compound  space group  case  functional  result  experiment
wurtzite CdS  P63mc  -0.75% biaxial strain in the (0001) plane  PBE+D3  calculated E<sub>g</sub>^dir 1.080 eV  unstrained CdS (P63mc): band gap 2.4 eV (bulk)
L12 Ni<sub>3</sub>Ge  -  -  PBE+D2  ⟨v<sub>F</sub>⟩ 1.634 10⁵ m/s  -
tetragonal perovskite PbTiO<sub>3</sub>  -  -  PBE  formation energy from the elements -2.3 eV atom⁻¹  formation enthalpy -1198.7 kJ/mol (macedonite, 298.15 K)
cubic AgWO<sub>3</sub>  No. 221  -  PBEsol  average DOS within approximately ±0.2 eV of the Fermi level 0.223 states/eV per atom; G<sub>H</sub> 59.23 GPa; polycrystalline Young's modulus (Hill) 164.3 GPa; stiffness matrix element C11 467.6 GPa; stiffness matrix element C12 128.2 GPa; stiffness matrix element C44 23.82 GPa  -
orthorhombic NbCd  No. 51  -  r2SCAN  formation energy from the elements 0.2 eV atom⁻¹  -
CaZrAg2Pb2  P-62m  at 2 GPa  r2SCAN+rVV10  atomic volume 23 Å^3/atom  -
orthorhombic VOCl  No. 59  -  LAK  calculated VBM–CBM gap 0.4 eV  optical gap 2.1 eV (roughly, at an unstated temperature, by optical absorption, on thin flakes)
cubic SnTe<sub>2</sub>  No. 205  -  PBEsol  atomic volume 35 Å^3/atom  -